Formula; Symmetry; System; experiment; Theory; Remark; Result
TaVO4; Pmmm; -; -; SCAN; -; magnetic moment per atom 0.31 μB/atom
RuCo2Si6; P-3m1; -; -; MACE-MPA-0 (machine-learned potential); -; volume per atom 13.7 Å3/atom
BeHg2; Amm2; -; -; PBE; -; volume per atom 22.1 Å3/atom
GeSiC2; P-4m2; -; -; PBE; without LO-TO splitting; top zone-centre optical mode 761 cm-1
Hg3S2Te; C2; under biaxial strain of +2.4% in the (100) plane; -; PBE+D3; -; "E_strained − E_unstrained 4.158 meV atom⁻¹; half-trace of the in-plane stress tensor (compression negative) 0.899 GPa"
wurtzite InN; P63mc; -; InN (F-43m): highest zone-centre phonon 457 cm⁻¹ (film, Raman scattering); PBEsol; without LO-TO splitting; top zone-centre optical mode 561 cm-1
GeSiN2O; Cc; (001)-plane biaxial strain: +3%, cell clamped out of plane; -; PBE0@PBE; -; calculated band-gap energy 5.33 eV
InFeO3; R32; uniaxially strained by -1.5% along [0001]; -; SevenNet-0 (machine-learned potential); -; "E_strained − E_unstrained 1.213 meV atom⁻¹; applied uniaxial stress (σ > 0 for tension) -2.150 GPa"